Computed values

DFT (PBE) run on V₂Ba₃O₇ (space group I4/mmm) finished: stiffness matrix element C44 = 51.25 GPa, highest spin magnetic moment among all atomic sites = 0.742 μ_B, Poisson's ratio (Hill) = 0.272, aggregate compressional wave velocity VP = 5.561 km s⁻¹, isotropic aggregate VS = 3.110 km s⁻¹, Debye temperature derived from elastic moduli = 427.5 K
EAM (force field) run on Cu₂NiPt (space group R3m) finished: stiffness matrix element C44 = 43.48 GPa, Poisson's ratio (Hill) = 0.349, aggregate compressional wave velocity VP = 3.981 km s⁻¹, isotropic aggregate VS = 1.918 km s⁻¹, Debye temperature derived from elastic moduli = 279.0 K
PBEsol+D3(BJ)+SOC run on CuAu-I-type GaAs₀.₅Sb₀.₅ (remark: doubtful) finished: stiffness matrix element C44 = 43.59 GPa, Poisson's ratio (Hill) = 0.270, theoretical Vickers hardness (Hv, empirical model) = 5.232 GPa, aggregate compressional wave velocity VP = 4.415 km s⁻¹, isotropic aggregate VS = 2.479 km s⁻¹, Debye temperature derived from elastic moduli = 281.8 K
PET-OMat-S (machine-learned potential) run on NiIn2TiO6 (space group P-6m2) finished: stiffness matrix element C44 = 62.56 GPa
MACE-MPA-0 (machine-learned potential) run on ordered Al₀.₅In₀.₅CuO₂ (space group P3̄m1) finished: stiffness matrix element C44 = 23.80 GPa, Poisson's ratio (Hill) = 0.352, aggregate compressional wave velocity VP = 5.763 km s⁻¹, isotropic aggregate VS = 2.755 km s⁻¹, Debye temperature derived from elastic moduli = 399.9 K
CHGNet 0.3.0 (machine-learned potential) run on 2H-aluminium phosphide finished: stiffness matrix element C44 = 8.33 GPa, Poisson's ratio (Hill) = 0.450, theoretical Vickers hardness (Hv, empirical model) = 1.286 GPa, aggregate compressional wave velocity VP = 6.376 km s⁻¹, isotropic aggregate VS = 1.923 km s⁻¹, Debye temperature derived from elastic moduli = 236.9 K [measured: AlP (F-43m): Debye temperature 687 K (300 K); AlP (zincblende, F-43m): Vickers hardness 9.4 GPa]
MACE-MPA-0+D3(BJ) (machine-learned potential) run on BiSb3SeTe5 (space group R3m) finished: stiffness matrix element C44 = 25.03 GPa
DFT (r2SCAN) run on tungsten (W) finished: stiffness matrix element C44 = 147.3 GPa, Poisson's ratio (Hill) = 0.293, aggregate compressional wave velocity VP = 5.292 km s⁻¹, isotropic aggregate VS = 2.861 km s⁻¹, Debye temperature derived from elastic moduli = 379.6 K [measured: C44 152 GPa (single crystal, 298 K), Poisson's ratio 0.28 (polycrystal, 295 K), longitudinal speed of sound 5.233 km/s (298 K), transverse speed of sound 2879 m/s (bcc, polycrystal), Debye temperature 310 K (3-layer polytype, calorimetric, Debye curve fitted where Cm = half of 3R)]
PET-OMAD-S (machine-learned potential) run on ordered Sn₀.₀₆₂₅Ge₀.₀₆₂₅Si₀.₈₇₅ (space group P4̄2m) finished: stiffness matrix element C44 = 55.94 GPa, Poisson's ratio (Hill) = 0.267, theoretical Vickers hardness (Hv, empirical model) = 6.841 GPa, aggregate compressional wave velocity VP = 7.011 km s⁻¹, isotropic aggregate VS = 3.953 km s⁻¹, Debye temperature derived from elastic moduli = 475.1 K
DFT (PBE) run on rhodium metal (Rh) finished: stiffness matrix element C44 = 179.1 GPa, Poisson's ratio (Hill) = 0.255, aggregate compressional wave velocity VP = 6.108 km s⁻¹, isotropic aggregate VS = 3.505 km s⁻¹, Debye temperature derived from elastic moduli = 479.1 K [measured: C44 184 GPa (single crystal), Poisson's ratio 0.27, longitudinal speed of sound 6190 m/s, transverse speed of sound 3470 m/s, Debye temperature 480 K (compiled low-temperature limit)]
PET-MAD-S 1.6 (machine-learned potential) run on AuHfGe (space group I4/mmm) finished: stiffness matrix element C44 = 29.56 GPa, Poisson's ratio (Hill) = 0.358, aggregate compressional wave velocity VP = 3.869 km s⁻¹, isotropic aggregate VS = 1.820 km s⁻¹, Debye temperature derived from elastic moduli = 232.5 K
DFT (PBEsol) run on ordered InAs₀.₅Sb₀.₅ (space group P4̄m2) (remark: doubtful) finished: stiffness matrix element C44 = 28.40 GPa, Poisson's ratio (Hill) = 0.311, theoretical Vickers hardness (Hv, empirical model) = 3.143 GPa, aggregate compressional wave velocity VP = 3.670 km s⁻¹, isotropic aggregate VS = 1.921 km s⁻¹, Debye temperature derived from elastic moduli = 202.8 K
PET-MAD-S 1.6 (machine-learned potential) run on ordered K₃Ta₀.₅Nb₀.₅Se₄ (space group R3) finished: stiffness matrix element C44 = 9.38 GPa, Poisson's ratio (Hill) = 0.327, aggregate compressional wave velocity VP = 2.688 km s⁻¹, isotropic aggregate VS = 1.362 km s⁻¹, Debye temperature derived from elastic moduli = 142.3 K
SevenNet-l3i5+D3(BJ) (machine-learned potential) run on ordered Ge₀.₅Si₀.₅S₂ (space group P4̄m2) finished: stiffness matrix element C44 = 9.64 GPa, Poisson's ratio (Hill) = 0.259
DFT-LDA run on AlIn₂As₂Sb (space group P3m1) finished: stiffness matrix element C44 = 25.22 GPa, Poisson's ratio (Hill) = 0.299, theoretical Vickers hardness (Hv, empirical model) = 4.112 GPa, aggregate compressional wave velocity VP = 4.223 km s⁻¹, isotropic aggregate VS = 2.262 km s⁻¹, Debye temperature derived from elastic moduli = 249.3 K
MACE-MPA-0 (machine-learned potential) run on Ni₉PtFe₂ (space group P4/mmm) finished: stiffness matrix element C44 = 128.1 GPa, Poisson's ratio (Hill) = 0.301, aggregate compressional wave velocity VP = 5.842 km s⁻¹, isotropic aggregate VS = 3.117 km s⁻¹, Debye temperature derived from elastic moduli = 458.8 K
PET-OMAD-S (machine-learned potential) run on SnCuAg (space group I4/mmm) finished: stiffness matrix element C44 = 0.58 GPa
PET-OMat-S (machine-learned potential) run on Pt2CoNi (space group I-4m2) finished: stiffness matrix element C44 = 100.2 GPa, Poisson's ratio (Hill) = 0.315, aggregate compressional wave velocity VP = 4.298 km s⁻¹, isotropic aggregate VS = 2.232 km s⁻¹, Debye temperature derived from elastic moduli = 313.0 K
MACE-MPA-0 (machine-learned potential) run on SnPbAu₂Li₄ (space group R3m) finished: stiffness matrix element C44 = 18.03 GPa
PET-OMat-S (machine-learned potential) run on Bi2FeAlO6 (space group R3) finished: stiffness matrix element C44 = 47.70 GPa, Poisson's ratio (Hill) = 0.293, aggregate compressional wave velocity VP = 4.825 km s⁻¹, isotropic aggregate VS = 2.609 km s⁻¹, Debye temperature derived from elastic moduli = 377.2 K
PBE+D3(BJ) run on HfSSe (space group P-3m1) (remark: doubtful: differences from other cells or methods may come from unequal k-meshes, smearings or other settings) finished: stiffness matrix element C44 = 12.76 GPa
DFT (r2SCAN) run on InAl2As3 (space group P3m1), on the lattice of InAl2Sb3 finished: stiffness matrix element C44 = 25.79 GPa, Poisson's ratio (Hill) = -0.015, aggregate compressional wave velocity VP = 3.897 km s⁻¹, isotropic aggregate VS = 2.775 km s⁻¹, Debye temperature derived from elastic moduli = 283.8 K
PET-OMAD-S (machine-learned potential) run on HgCs₄P₂ (space group R3̄m) finished: stiffness matrix element C44 = 4.49 GPa, Poisson's ratio (Hill) = 0.315, aggregate compressional wave velocity VP = 2.293 km s⁻¹, isotropic aggregate VS = 1.191 km s⁻¹, Debye temperature derived from elastic moduli = 113.3 K
PET-OMat-S (machine-learned potential) run on ScLuAl2O6 (space group P-3m1) finished: stiffness matrix element C44 = 133.1 GPa
DFT (PBEsol) run on fluorite-type cobalt disilicide finished: stiffness matrix element C44 = 93.64 GPa, Poisson's ratio (Hill) = 0.333, aggregate compressional wave velocity VP = 7.576 km s⁻¹, isotropic aggregate VS = 3.793 km s⁻¹, Debye temperature derived from elastic moduli = 545.8 K [measured: C44 84 GPa (single crystal, 298 K, ultrasonic), Debye temperature 520 K (calorimetric, low-temperature specific heat)]
DFT (PBE) run on β-Sn3N4 (space group P63/m) finished: stiffness matrix element C44 = 33.44 GPa
PET-OMat-S (machine-learned potential) run on ordered Hf₀.₂Zr₀.₈N (space group I4/m) finished: stiffness matrix element C44 = 102.5 GPa, Poisson's ratio (Hill) = 0.270, aggregate compressional wave velocity VP = 6.994 km s⁻¹, isotropic aggregate VS = 3.923 km s⁻¹, Debye temperature derived from elastic moduli = 567.2 K
GFN1-xTB (tight binding) run on Al₃PAs₂ (space group P3m1) finished: stiffness matrix element C44 = 26.38 GPa
PET-OMat-S (machine-learned potential) run on WSnLi₂Te₆ (space group R3) finished: stiffness matrix element C44 = 3.46 GPa, Poisson's ratio (Hill) = 0.348, aggregate compressional wave velocity VP = 1.874 km s⁻¹, isotropic aggregate VS = 0.904 km s⁻¹, Debye temperature derived from elastic moduli = 95.52 K
GFN1-xTB (tight binding) run on AlGa₅N₆ (space group R3) finished: stiffness matrix element C44 = 41.65 GPa, Poisson's ratio (Hill) = 0.274, theoretical Vickers hardness (Hv, empirical model) = 7.848 GPa, aggregate compressional wave velocity VP = 5.806 km s⁻¹, isotropic aggregate VS = 3.240 km s⁻¹, Debye temperature derived from elastic moduli = 458.6 K
PET-OMat-S (machine-learned potential) run on ZnAgLa (space group P6̄m2) finished: stiffness matrix element C44 = 17.74 GPa, Poisson's ratio (Hill) = 0.347, aggregate compressional wave velocity VP = 3.157 km s⁻¹, isotropic aggregate VS = 1.527 km s⁻¹, Debye temperature derived from elastic moduli = 177.3 K
PET-OMat-S (machine-learned potential) run on Pb₃CGe₂ (space group I4̄m2) finished: stiffness matrix element C44 = 27.68 GPa